Calculated properties

compound, space group, system, theory, remark, formation energy per atom [eV/atom], measured
V4CP2, P-62m, -, DFT (PBEsol), -, -0.88, -
trigonal NbSeS, P-3m1, -, r2SCAN+D3(BJ), -, -1.12, -
PtMoTe4, P2/m, -, rev-vdW-DF2, -, -0.12, -
hexagonal ZnSn₃, P6₃/mmc, -, PBEsol+D3(BJ), doubtful: it includes the strain energy of another functional's geometry, 0.07, -
trigonal Sc₂InN₃, P-3m1, -, SevenNet-0 (machine-learned potential), -, -1.21, -
InTe, P-6m2, -, PBE+D3, doubtful: it includes the strain energy of another functional's geometry, -0.34, "InTe (I4/mcm): formation enthalpy -0.369 eV/atom (298.15 K, direct synthesis in a calorimetric bomb)"
rhombohedral ZrTi₄V₂N₇, R3m, -, PET-OMat-S (machine-learned potential), -, -1.54, -
monoclinic InGaAlP₃, Cm, -, DFT (PBEsol), -, -0.38, -
rhombohedral Pb₂ZrSnO₆, R3m, -, DFT (PBE), -, -1.96, -
orthorhombic TiMoCo₂, Cmmm, -, DFT-LDA, -, -0.19, -
WNbS₂Se₂, -, freestanding sheet, DFT (PBEsol), doubtful: it includes the strain energy of another functional's geometry, -0.81, -
monoclinic ordered PbS₀.₃₇₅Se₀.₆₂₅, Pm, -, MACE-MPA-0 (machine-learned potential), -, -0.56, -
LiRuIn2, Fm-3m, -, DFT (PBEsol), -, -0.17, -
monoclinic LiNbO₃, C2/m, -, DFT (PBEsol), doubtful: it includes the strain energy of another functional's geometry, -2.60, "LiNbO3 (rhombohedral, R3c): formation enthalpy -1342 kJ/mol (powder, 298 K, oxide melt solution calorimetry with thermochemical cycle)"
monoclinic ZrPtS₄, P2/m, -, PET-MAD-S 1.6+D3(BJ) (machine-learned potential), -, -1.11, -
hexagonal HfMoN₂, P-6m2, -, SCAN, doubtful: it includes the strain energy of another functional's geometry, -0.98, -
GaBP2, P3m1, -, PET-MAD-S 1.6 (machine-learned potential), -, -0.23, -
tetragonal KYZr₂O₆, P4/mmm, -, DFT (PBEsol), -, -3.15, -
rhombohedral AgHfS₂, R3m, -, revPBE, -, -0.85, -
Ta2NbMoSe8, P3m1, -, PBE+D3(BJ), -, -0.78, -
IrRhCo2, R-3m, -, SevenNet-0 (machine-learned potential), -, 0.06, -
monoclinic Sn₂O₃, P2₁/c, -, MACE-MPA-0 (machine-learned potential), -, -1.59, -
Ni3ZnO4, Pm-3n, -, r2SCAN meta-GGA, -, -1.10, -
Ti2TaNbN4, R3m, -, r2SCAN meta-GGA, -, -1.53, -